formula	symmetry	system	functional	remark	result	experiment
triclinic RuLaCa2O6	P-1, No. 2	-	r2SCAN	not the ground state	density ρ 4.976 g/cm^3; ⟨dNN⟩ 2.071 angstrom; cell parameter a 5.619 angstrom; length of lattice vector b 5.778 angstrom; cell parameter along the c axis 5.785 angstrom; average nearest-neighbor distance at the 12-coordinate Ca site 2.915 angstrom	-
Pd8Ag	I4/mmm	-	EAM (force field)	-	bulk elastic modulus 183 GPa	-
rhombohedral ordered BiSbS1.5Se1.5	R3m, No. 160	-	rVV10	without LO-TO splitting	highest optical phonon frequency at Γ 243 1/cm	-
orthorhombic ordered Sc0.875In0.125N	Cmmm, No. 65	-	r2SCAN+rVV10	-	direction-averaged hole mass mh (harmonic mean) 0.408 mₑ	-
tetragonal PbF4	I4/mmm, No. 139	under biaxial strain of +1% in the (001) plane	PET-OMat-S+D3(BJ) (machine-learned potential)	-	volume 15.6 Å3/atom	unstrained PbF4 (I4/mmm): volume = 14.48 Å³/atom (diffraction)
zinc-blende BP	-	uniaxially strained by -0.8% along [001]	optB88-vdW	-	energy relative to the unstrained structure 0.737 meV atom⁻¹; stress along the uniaxial loading direction (positive for tension) -2.491 GPa	-
tetragonal Zn2Pt4Mg2B	I4/mmm, No. 139	-	vdW-DF2	-	volume 16.1 Å3/atom	-
PbInFeF6	P3m1	-	HSE06	-	E_form -2.33 eV per atom	-
tetragonal MoW2Ta2	I4mm, No. 107	-	r2SCAN	-	phonon-limited in-plane resistivity ρab at room temperature 4.333 μΩ-cm; c-axis resistivity due to electron-phonon scattering at room temperature 6.314 μΩ-cm; total EPC strength λ 0.214; mean free path of electrons at room temperature 19.56 nm	-
monoclinic MgNaRbO2	C2/c, No. 15	under 20 GPa	HSE06	-	calculated bandgap 5.68 eV	-
AuBiOS	Cmme	-	PBEsol	without LO-TO splitting	highest optical phonon frequency at Γ 418 1/cm	-
tetragonal HgCa2NSb	P4/mmm, No. 123	-	PBEsol	-	cell parameter a 4.835 angstrom; cell parameter along the c axis 4.524 angstrom; density ρ 6.539 g/cm^3; ⟨dNN⟩ 2.534 angstrom	-